When Pb2CdSTe2 (space group P-3m1) is calculated with PET-OMat-S (machine-learned potential), the average volume per atom is 30 Å^3/atom. When Zn2PBr (space group I-42d) (-1.5% strain applied along the [001] axis) is calculated with r2SCAN, the elastic strain energy is 0.726 meV/atom and the uniaxial normal stress (compression negative) is -0.651 GPa. When Cd2Zn3S3Se2 (space group Imm2) (biaxially strained by +1% in the (010) plane) is calculated with PBEsol, the average volume per atom is 23 Å^3/atom. We ran r2SCAN on Mn2Co3Tl (space group Cmmm) (cell parameters taken from Mn2Co3Al) and found that its total magnetic moment per atom is 1.6 μ_B/atom. When tetragonal zircon BiVO4 (space group I41/amd) (+0.8% biaxial strain in the (001) plane) is calculated with r2SCAN (remark: without LO-TO splitting), the highest Γ-point phonon frequency is 870 1/cm. In the lab, unstrained BiVO4 (I41/amd) shows a highest zone-centre phonon of 858 cm⁻¹ (Raman). We ran SevenNet-0+D3(BJ) (machine-learned potential) on AgCd2InO4 (space group I-42m) (on the lattice of AgZn2InO4) and found that its frequency of the lowest Γ-point optical mode (negative values denote imaginary frequencies) is -78.53 1/cm. When Sc6TaSbO2 (space group Fm-3m) is calculated with HSE06, the frequency of the lowest Γ-point optical mode (negative values denote imaginary frequencies) is 64.07 1/cm. We ran PBEsol on Ta2CoAl3 (space group R-3m) (pressure: 7.5 GPa) (remark: doubtful) and found that its c-axis Drude plasma frequency is 3.846 eV. When SnSi5C6 (space group P3m1) (biaxially strained by -2.4% in the (0001) plane) is calculated with GFN1-xTB (tight binding), the average volume per atom is 11 Å^3/atom. We ran LDA on MgIn2ZrN4 (space group I-42m) and found that its computed band gap is 1.4 eV. We ran HISS on Sr4As2BrI (space group R-3m) and found that its frequency of the lowest Γ-point optical mode (negative values denote imaginary frequencies) is 33.28 1/cm. When AgZrTa (space group Cmme) is calculated with PBEsol, the aggregate compressional wave velocity V_P is 3.898 km/s, the polycrystalline transverse sound velocity is 1.632 km/s and the Θ_D (elastic) is 207.2 K. We ran r²SCAN+rVV10 on HfCo2B2 (space group I4/mmm) and found that its average volume per atom is 10 Å^3/atom. We ran rSCAN on SrCuP (space group P63/mmc) (cell parameters taken from BaCuP) and found that its N(E) within ~0.2 eV of E_F is 0.123 states/eV per atom. We ran r²SCAN+D3(BJ) on BaBi2O4 (space group C2/m) and found that its computed band gap is 3.1 eV. When Zn8SeTe7 (space group P3m1) (-3% biaxial strain in the (10-10) plane) is calculated with r2SCAN, the elastic strain energy is 15.92 meV/atom and the average of the two in-plane principal stresses (tension taken as positive) is -3.128 GPa. We ran MACE-MPA-0+D3(BJ) (machine-learned potential) on Ga3AlAs2Sb2 (space group Pmm2) (biaxially strained by -0.8% in the (100) plane) and found that its average volume per atom is 25 Å^3/atom. We ran PBEsol+DMFT on Ta2NiIrPt2Zn2 (space group C222) (-1.6% biaxial strain in the (001) plane) and found that its long-time d-shell moment in the paramagnet (maximum over sites) is 0.232 μ_B, its largest instantaneous d-shell magnetic moment is 1.012 μ_B and its quasiparticle mass renormalization is 1.226. We ran rMS-RPBEl on HfNb3AuIn (space group P1) and found that its computed band gap is 0.0 eV. We ran HSE06 on Al4N3P (space group P3m1) (remark: without LO-TO splitting) and found that its highest Γ-point phonon frequency is 796 1/cm. We ran LDA on RuGe2 (space group C2/m) and found that its average volume per atom is 15 Å^3/atom. We ran LDA on PbSn (space group R-3m) and found that its frequency of the lowest Γ-point optical mode (negative values denote imaginary frequencies) is 22.66 1/cm. We ran HSE06 on InAl3P2Sb2 (space group Cm) ((001) biaxial strain, ε_∥ = +2%, ε_⊥ = 0) (remark: without LO-TO splitting) and found that its highest Γ-point phonon frequency is 404 1/cm. We ran LDA on In2Ga2SSe3 (space group R3m) and found that its computed E_g (direct) is 0.285 eV.